Calculated properties

MnFePd2 in I4/mmm
functional: r²SCAN
remark: not the ground state
magnetic moment per atom: 2.04 μB/atom

rock-salt InN, -1.6% equibiaxial strain in (001)
functional: GGA-PBEsol
volume per atom: 12.3 Å3/atom
experiment: unstrained InN (P63mc): volume 15.39 Å³/atom (diffraction)

In7 Sn2 in No. 162
functional: MACE-MPA-0 (machine-learned potential)
bulk modulus: 32 GPa

HgZn3S4 in P3m1, -1% biaxial strain in the (0001) plane
functional: GGA-PBEsol
hole effective mass m_h* harmonically averaged over directions: 0.400 mₑ
E_strained − E_unstrained: 1.661 meV/atom
avg. in-plane stress (+ = tension): -1.302 GPa

Al2 Fe9 Ge1 in No. 164
functional: PBEsol+DMFT
largest lasting magnetic moment of any d shell in the paramagnetic regime: 1.550 Bohr magnetons
max. instantaneous d moment: 2.200 Bohr magnetons
quasiparticle mass renormalisation: 3.894

Al1 B3 Ga4 Sb8 in No. 25
functional: PET-OMat-S (machine-learned potential)
isotropic shear modulus μ (Hill approximation): 34.21 GPa
Young's modulus E in the Hill approximation: 85.90 GPa
Poisson's ratio ν_H in the Hill approximation: 0.255
Vickers hardness H_V from an empirical formula: 5.166 GPa
longitudinal sound velocity v_l (polycrystalline): 4.399 km s⁻¹
polycrystalline transverse sound velocity: 2.522 km s⁻¹

Al4 Ni1 Pt1 Ru2 in No. 99, in the unit cell of Ru₂CoNiAl₄
functional: GGA-PBEsol
density of electronic states g(E) within roughly 0.2 eV on either side of the Fermi level: 0.385 states/eV per atom
isotropic shear modulus μ (Hill approximation): 117.1 GPa
Young's modulus E in the Hill approximation: 304.5 GPa
elastic stiffness constant C11: 367.2 GPa
elastic stiffness constant C12: 210.0 GPa
elastic stiffness constant C13: 183.5 GPa

CaSnC2O6 in R-3, +1.5% biaxial strain in the (0001) plane
functional: HSE
remark: doubtful
CBM effective mass: 1.17 mₑ